Computed values

Within r2SCAN+U, BaTm₂NiO₅ (Immm) (remark: 4f moments left out) is found to have a maximum local magnetic moment of 1.60 Bohr magnetons, a magnetization of 0.00 T and a magnetic energy difference ΔE = E_other − E_FM (lowest-energy other order) of -61 meV per magnetic atom. Ni₆(P₃O₁₀)(P₂O₇)₂ (P2₁/m) was studied in r2SCAN+U (remark: the magnetic order is undecided), where its maximum local magnetic moment equals 1.76 Bohr magnetons, its magnetization equals 0.34 T, its Fermi-level spin polarization magnitude equals 2 % and its magnetic energy difference ΔE = E_other − E_FM (lowest-energy other order) equals -1 meV per magnetic atom. MoZn₂Ga (P4/mmm) was studied in DFT-r2SCAN (remark: the magnetic order is undecided), where its maximum local magnetic moment equals 0.47 Bohr magnetons, its magnetization equals 0.11 T, its Fermi-level spin polarization magnitude equals 51 % and its magnetic energy difference ΔE = E_other − E_FM (lowest-energy other order) equals 0.0 meV per magnetic atom. In experiments on Mn2N (Pbcn), the ordered moment is 1.6 μB (orthorhombic, for Mn, 120 K). zeta-Mn2N (Pbcn) was studied in DFT-r2SCAN, where its maximum local magnetic moment equals 3.20 Bohr magnetons, its magnetization equals 0.00 T, its Fermi-level spin polarization magnitude equals 0.00 % and its magnetic energy difference ΔE = E_other − E_FM (lowest-energy other order) equals -184 meV per magnetic atom. Zr₄Co₄Ge₇ (I4/mmm) was studied in DFT-r2SCAN, where its maximum local magnetic moment equals 0.58 Bohr magnetons, its magnetization equals 0.00 T, its Fermi-level spin polarization magnitude equals 0.00 % and its magnetic energy difference ΔE = E_other − E_FM (lowest-energy other order) equals -6 meV per magnetic atom. Measurements on NaNiO2 (C2/m) find an ordered moment of 1 μB (monoclinic Jahn-Teller distorted layered structure, powder, for Ni, neutron diffraction). O'3-NaNiO₂ was studied in DFT-HSE06, where its maximum local magnetic moment equals 0.88 Bohr magnetons, its magnetization equals 0.00 T and its magnetic energy difference ΔE = E_other − E_FM (lowest-energy other order) equals -1 meV per magnetic atom. Co3Ni13 (Amm2) was studied in DFT-r2SCAN, where its maximum local magnetic moment equals 2.04 Bohr magnetons, its magnetization equals 1.04 T, its Fermi-level spin polarization magnitude equals 79 % and its magnetic energy difference ΔE = E_other − E_FM (lowest-energy other order) equals 59 meV per magnetic atom. Sc₇Al₃ (Immm) was studied in DFT-r2SCAN (remark: the magnetic order is undecided), where its maximum local magnetic moment equals 0.34 Bohr magnetons, its magnetization equals 0.16 T, its Fermi-level spin polarization magnitude equals 49 % and its magnetic energy difference ΔE = E_other − E_FM (lowest-energy other order) equals 3 meV per magnetic atom. NaV3O7 (Pmn21) was studied in r2SCAN+U, where its maximum local magnetic moment equals 0.67 Bohr magnetons, its magnetization equals 0.00 T and its magnetic energy difference ΔE = E_other − E_FM (lowest-energy other order) equals -4 meV per magnetic atom. Within DFT-r2SCAN, KGdS2 (R-3m) is found to have a maximum local magnetic moment of 6.97 Bohr magnetons, a magnetization of 0.00 T and a magnetic energy difference ΔE = E_other − E_FM (lowest-energy other order) of -2 meV per magnetic atom. TmCo3Be2 (P6/mmm) was studied in DFT-r2SCAN (remark: 4f moments left out), where its maximum local magnetic moment equals 1.49 Bohr magnetons, its magnetization equals 0.56 T, its Fermi-level spin polarization magnitude equals 22 % and its magnetic energy difference ΔE = E_other − E_FM (lowest-energy other order) equals 30 meV per magnetic atom. AlMo₄S₈ (F-43m) was studied in DFT-r2SCAN (remark: the magnetic order is undecided), where its maximum local magnetic moment equals 0.18 Bohr magnetons, its magnetization equals 0.05 T and its magnetic energy difference ΔE = E_other − E_FM (lowest-energy other order) equals 1 meV per magnetic atom. Within r2SCAN+U, CuNiV₄O₁₂ (C2) (remark: the magnetic order is undecided) is found to have a maximum local magnetic moment of 1.68 Bohr magnetons, a magnetization of 0.15 T and a magnetic energy difference ΔE = E_other − E_FM (lowest-energy other order) of 0.0 meV per magnetic atom. Within r2SCAN+rVV10, KBa4O5 (Immm) (remark: the magnetic order is undecided) is found to have a maximum local magnetic moment of 0.23 Bohr magnetons, a magnetization of 0.06 T, a Fermi-level spin polarization magnitude of 97 % and a magnetic energy difference ΔE = E_other − E_FM (lowest-energy other order) of 0.0 meV per magnetic atom. Within r2SCAN+U, Li₄Ti₅V₃O₁₆ (Cm) is found to have a maximum local magnetic moment of 1.86 Bohr magnetons, a magnetization of 0.00 T and a magnetic energy difference ΔE = E_other − E_FM (lowest-energy other order) of -2 meV per magnetic atom. Ti3Zn2O (P4132) was studied in DFT-r2SCAN (remark: the magnetic order is undecided), where its maximum local magnetic moment equals 0.32 Bohr magnetons, its magnetization equals 0.24 T and its Fermi-level spin polarization magnitude equals 34 %. Within DFT-r2SCAN, CuMnVO4 (Cmcm) is found to have a maximum local magnetic moment of 4.09 Bohr magnetons, a magnetization of 0.00 T and a magnetic energy difference ΔE = E_other − E_FM (lowest-energy other order) of -16 meV per magnetic atom. Experimentally, CoCO3 (R-3c) has a saturation magnetisation of 0.0603 T (in the basal plane, spontaneous weak ferromagnetic moment of canted antiferromagnet, not sublattice saturation). CoCO3 (R-3c) was studied in DFT-r2SCAN, where its maximum local magnetic moment equals 2.59 Bohr magnetons, its magnetization equals 0.00 T and its magnetic energy difference ΔE = E_other − E_FM (lowest-energy other order) equals -10 meV per magnetic atom. Within DFT-r2SCAN, YFe₄Al (F-43m) is found to have a maximum local magnetic moment of 2.64 Bohr magnetons, a magnetization of 1.21 T, a Fermi-level spin polarization magnitude of 49 % and a magnetic energy difference ΔE = E_other − E_FM (lowest-energy other order) of 19 meV per magnetic atom. Co₁₉Si₈B₄ (C2) was studied in DFT-r2SCAN, where its maximum local magnetic moment equals 1.11 Bohr magnetons, its magnetization equals 0.61 T, its Fermi-level spin polarization magnitude equals 5 % and its magnetic energy difference ΔE = E_other − E_FM (lowest-energy other order) equals 23 meV per magnetic atom. MnTeO₄ (P2/c) was studied in r2SCAN+U, where its maximum local magnetic moment equals 4.17 Bohr magnetons, its magnetization equals 0.00 T and its magnetic energy difference ΔE = E_other − E_FM (lowest-energy other order) equals -25.9 meV per magnetic atom. EuAl₂S₄ (Cccm) was studied in DFT-r2SCAN (remark: the magnetic order is undecided), where its maximum local magnetic moment equals 6.90 Bohr magnetons, its magnetization equals 0.50 T and its magnetic energy difference ΔE = E_other − E_FM (lowest-energy other order) equals 1 meV per magnetic atom. Within r2SCAN+U, PbMg30FeO32 (P4/mmm) is found to have a maximum local magnetic moment of 3.28 Bohr magnetons, a magnetization of 0.00 T and a magnetic energy difference ΔE = E_other − E_FM (lowest-energy other order) of -3 meV per magnetic atom. Li₂Cu₂MgSi₄O₁₂ (P-1) was studied in r2SCAN+U, where its maximum local magnetic moment equals 0.73 Bohr magnetons, its magnetization equals 0.00 T and its magnetic energy difference ΔE = E_other − E_FM (lowest-energy other order) equals -3 meV per magnetic atom. CaFe2O4-type BaGd₂O₄ was studied in DFT-r2SCAN, where its maximum local magnetic moment equals 6.85 Bohr magnetons, its magnetization equals 0.00 T and its magnetic energy difference ΔE = E_other − E_FM (lowest-energy other order) equals -3 meV per magnetic atom. Within r2SCAN+U, Li4Co3Sn3Nb2O16 (Cm) is found to have a maximum local magnetic moment of 2.58 Bohr magnetons, a magnetization of 0.00 T and a magnetic energy difference ΔE = E_other − E_FM (lowest-energy other order) of -8 meV per magnetic atom. Zr4Fe4Si7 (I4/mmm) was studied in DFT-r2SCAN, where its maximum local magnetic moment equals 1.73 Bohr magnetons, its magnetization equals 0.00 T, its Fermi-level spin polarization magnitude equals 0.00 % and its magnetic energy difference ΔE = E_other − E_FM (lowest-energy other order) equals -44 meV per magnetic atom. Within r2SCAN+U, K₂CrO₃ (C2/c) (remark: the magnetic order is undecided) is found to have a maximum local magnetic moment of 1.57 Bohr magnetons, a magnetization of 0.25 T and a magnetic energy difference ΔE = E_other − E_FM (lowest-energy other order) of 0.0 meV per magnetic atom. Within revTPSS, Fe2TiGa (Fm-3m) is found to have a maximum local magnetic moment of 0.59 Bohr magnetons, a magnetization of 0.21 T, a Fermi-level spin polarization magnitude of 87 % and a magnetic energy difference ΔE = E_other − E_FM (lowest-energy other order) of 25 meV per magnetic atom. Y₂W₂O₇ (I4₁/a) was studied in r2SCAN+U, where its maximum local magnetic moment equals 0.96 Bohr magnetons, its magnetization equals 0.34 T and its magnetic energy difference ΔE = E_other − E_FM (lowest-energy other order) equals 1 meV per magnetic atom. Co₃H (P6₃/mmc) was studied in DFT-r2SCAN, where its maximum local magnetic moment equals 2.00 Bohr magnetons, its magnetization equals 1.74 T, its Fermi-level spin polarization magnitude equals 59 % and its magnetic energy difference ΔE = E_other − E_FM (lowest-energy other order) equals 147 meV per magnetic atom. Th6MnHg2 (P-62m) was studied in DFT-r2SCAN, where its maximum local magnetic moment equals 2.62 Bohr magnetons, its magnetization equals 0.07 T, its Fermi-level spin polarization magnitude equals 1 % and its magnetic energy difference ΔE = E_other − E_FM (lowest-energy other order) equals 20 meV per magnetic atom.